BEEF-vdW gives MgCd4Se5 (I-4m2) a lowest optical phonon at the zone centre (negative if imaginary) of 29.74 cm⁻¹. PBEsol gives Au₇Ga (Fm3̄m) a density of states within about 0.2 eV of the Fermi level of 0.336 states/eV per atom. PBEsol gives Nb₃Mo₃CuAl (R3) a lowest optical phonon at the zone centre (negative if imaginary) of 91.15 cm⁻¹. HSE06 gives Ca₂Au₂PSb (P3m1) a bulk modulus of 60 GPa. r2SCAN predicts that AgSbF6 (R-3) (at 3 GPa) has a static dielectric constant of 5. LDA predicts that ZrAgSn (I4mm) has a formation energy of -0.2 eV/atom. HSE06 predicts that Ti5Pb (Cmmm) has a formation energy of -0.1 eV/atom. rVV10 gives Sb4Se4BrCl3 (P3m1) a volume of 29 Å³/atom. In experiments on unstrained Al4CO4 (Cmc21), the volume is 12.46 Å³/atom (diffraction). r2SCAN+D3(BJ)-ATM gives Al₄CO₄ (Cmc2₁) (-1% axial strain in the [010] direction) a volume of 12 Å³/atom. CHGNet 0.3.0 (machine-learned potential) gives Fe₇Al₂ (P3̄m1) (P = 9 GPa) a volume of 11 Å³/atom. PBEsol predicts that CsCdP (P63/mmc) (remark: without LO-TO splitting) has a highest zone-center phonon of 269 cm-1. As measured, RuSi (cubic) has a density of 8.3 g/cm³ (from unit cell size, the other of two cubic modifications, X-ray powder diffraction). r2SCAN gives RuSi (Cmcm) a density of 7.293 g/cm³, a mean distance to the nearest neighbour of 2.356 Å, a lattice constant a of 3.079 Å, a lattice constant b of 9.209 Å, a lattice constant c of 4.148 Å and a mean distance from the Ru site to its 5 nearest neighbours of 2.433 Å. MS-PBEl gives GaB₂P₃ (Imm2) an electron effective mass of 0.32 m_e. revTPSS predicts that La₄NiPt₃Bi₄ (P4̄3m) (remark: doubtful: it includes the strain energy of another functional's geometry) has a formation energy of -0.9 eV/atom. vdW-DF-cx gives Cu₈Co (I4/mmm) (fixed Cu₈Al cell) a magnetic moment of 0.1 μB/atom. MACE-MPA-0 (machine-learned potential) gives RuAuZnSn (F4̄3m) a formation energy of 0.1 eV/atom. HSEsol predicts that Ti₂GeSi₂ (Immm) has a volume of 15 Å³/atom. PBEsol+D3(BJ) gives RbAg₂CuS₂ (I4/mmm) a calculated smallest direct gap of 0.887 eV. PBEsol+SOC predicts that Co2Al2SiGe (Imma) has a density of states within about 0.4 eV of the Fermi level of 0.470 states/eV per atom, a largest spin moment on one atom of 0.435 μB and a largest orbital moment on one atom, in size of 0.004 μB. r2SCANh predicts that Ag4S3O3 (P1) (-2% biaxial strain in the (100) plane) (remark: doubtful) has a calculated smallest direct gap of 0.883 eV. GFN1-xTB (tight binding) gives InAl₂BP₄ (R3m) (P = 4 GPa) a volume of 19 Å³/atom. PET-MAD-S 1.6 (machine-learned potential) gives Rb3KN4F2 (Cm) a bulk modulus of 23 GPa. PBEsol predicts that CsTaAs₂ (I4̄2d) has a formation energy of -0.2 eV/atom. PBEsol predicts that In₂GaAlO₆ (P6̄m2) has an elastic constant C33 of 298.1 GPa, an elastic constant C44 of 101.9 GPa, a Poisson's ratio (Hill average) of 0.310, a longitudinal speed of sound in a polycrystal of 6.972 km/s, a transverse speed of sound in a polycrystal of 3.657 km/s and an elastic Debye temperature of 543.3 K.